WC predicts that wolframite-type VInO4 has an atomic volume of 11.1 Å³ per atom. When VInO4 (Cmcm) is measured, the volume is 13.53 Å³/atom (diffraction).
DFT (r2SCAN) predicts that La2PdSn3 [Cm] has an atomic volume of 26.7 Å³ per atom.
GFN1-xTB (tight binding) gives ScB3N4 [#115] an atomic volume of 7.1 Å³ per atom.
WC predicts that half-Heusler CoTiSb (+1.5% (001) biaxial strain) has an atomic volume of 16.8 Å³ per atom.
DFT (r2SCAN) predicts that HfCd5MgO8 [#71] has an atomic volume of 13.3 Å³ per atom.
r²SCAN+D3(BJ) gives TiCl2 [R3m] an atomic volume of 19.0 Å³ per atom.
optPBE-vdW gives W3Ta2Ti [#35] an atomic volume of 17.0 Å³ per atom.
PET-OMat-S (machine-learned potential) gives HgMgLi2N2 [#160] an atomic volume of 12.1 Å³ per atom.
PET-OMat-S (machine-learned potential) gives BiScS3 [#161] an atomic volume of 24.3 Å³ per atom.
mBEEF gives A-type Y2O3 [#164] an atomic volume of 13.7 Å³ per atom. In the lab, Y2O3 (Ia-3) shows a volume of 14.89 Å³/atom (diffraction).
DFT (r2SCAN) predicts that CoNi2In2 [P3m1] (remark: doubtful) has an atomic volume of 15.8 Å³ per atom.
DFT (r2SCAN) predicts that K3AuO2 [Ibam] has an atomic volume of 20.4 Å³ per atom.